TaSi2C3 [P3m1], under biaxial strain of -2.4% in the (0001) plane, other dimensions fixed
functional: DFT (r2SCAN)
calculated band gap: 0.00 eV

GeSi2 [P3m1], under uniaxial strain of -1% in the [0001] direction
functional: GW (G0W0@PBE)
calculated band gap: 0.90 eV

AlGaIn6N8 [Pm]
functional: DFT (LDA)
remark: doubtful: the gap is so narrow that the bands may be crossed or inverted
calculated band gap: 0.02 eV

Al6PAs2Sb3 [P3m1]
functional: DFT (PBEsol)
calculated band gap: 0.43 eV

GaAl2In3Se6, two-dimensional (2D) nanosheet
functional: HSE06@PBE
calculated band gap: 2.39 eV

potassium iodide [Pm-3m], +2.4% isotropic strain within the (110) plane
functional: GW (G0W0@LDA)
calculated band gap: 5.12 eV
measured: unstrained KI (B1 (NaCl-type), Fm-3m): band gap = 6.2 eV

Mo3NbTe8 [Pm]
functional: r2SCAN+rVV10
calculated band gap: 0.00 eV

ZnMg3Si2O8 [R-3m], +2.4% isotropic strain within the (0001) plane
functional: DFT (PBEsol)
calculated band gap: 2.96 eV

silver bismuth tetraiodide [Imma]
functional: PBE0@PBE
calculated band gap: 2.69 eV
measured: AgBiI4 (rudorffite, hexagonal setting, R-3m): band gap = 1.72 eV (powder, UV-vis diffuse reflectance)

niobium dioxide [I41/amd], +3% isotropic strain within the (001) plane
functional: WC
calculated band gap: 0.00 eV
measured: unstrained NbO2 (I41/a): band gap = 0.88 eV

calcium iridate [I4/mcm]
functional: DFT (LDA)
calculated band gap: 0.00 eV
measured: CaIrO3 (post-perovskite, Cmcm): band gap = 0.34 eV (resistivity)

GeSi3C3Sn [P3m1]
functional: WC
calculated band gap: 0.00 eV

CuAu-ordered GaAlAs2 [P-4m2]
functional: GW (G0W0@PBE)
calculated band gap: 1.88 eV

bismuth scandate [R-3c]
functional: DFT (r2SCAN)
calculated band gap: 2.34 eV

cubic tricesium hexafluoroaluminate [Fm-3m]
functional: RPBE
calculated band gap: 6.19 eV

HfSi2N4 [Pm]
functional: PBE0@PBE
calculated band gap: 4.45 eV

ScYSi2O7 [C2], under biaxial strain of +3% in the (010) plane, other dimensions fixed
functional: DFT (PBE)
calculated band gap: 4.44 eV

TaTiO4 [Pnc2]
functional: DFT (PBE)
calculated band gap: 0.00 eV

Al2GaP3 [I-4m2], +2% isotropic strain within the (100) plane
functional: PBE0@PBE
calculated band gap: 2.77 eV

Al2GaBN4 [Cm]
functional: GW (G0W0@PBE)
calculated band gap: 4.33 eV

ordered Ga0.5Al0.5N [Cm], +1% isotropic strain within the (010) plane
functional: HSE06@PBE
calculated band gap: 3.94 eV

Zn2SSe [P3m1], -4.5% biaxial strain in the (0001) plane
functional: HSE06@PBE
calculated band gap: 2.38 eV

cubic strontium zirconium oxide
functional: DFT (PBEsol)
calculated band gap: 3.28 eV

VAlSe4 [I-4], -1.2% isotropic strain within the (001) plane
functional: DFT (PBE)
calculated band gap: 0.29 eV

ordered Ta0.5Nb0.5N [Imm2]
functional: MS2
calculated band gap: 0.53 eV

hafnium disulphide, two-dimensional (2D) nanosheet, uniaxially strained by +4% along a shortest lattice vector
functional: GLLB-SC
calculated band gap: 2.38 eV

Mo3TiN4 [P2/m]
functional: RPBE
calculated band gap: 0.00 eV

Cs2Rb2PBr [R-3m]
functional: HSE03
remark: doubtful: the step to a band edge, which was taken from another method's bands, may not hold here
calculated band gap: 0.31 eV

Ca2TiSiO6 [Fm-3m], +1.5% biaxial strain in the (001) plane
functional: DFT (PBEsol)
calculated band gap: 2.37 eV

tetragonal PbTiO3 [P4mm]
functional: GW (G0W0@PBE)
calculated band gap: 3.49 eV

ordered Cd0.25Zn0.75O [R3m]
functional: DFT (PBEsol)
remark: doubtful: the gap is so narrow that the bands may be crossed or inverted
calculated band gap: 0.06 eV
measured: Cd0.25Zn0.75O (alloy, P63mc): band gap = 2.46 eV (film, near-band-edge luminescence)

NbSi2CGe2 [P3m1]
functional: DFT (r2SCAN)
calculated band gap: 0.00 eV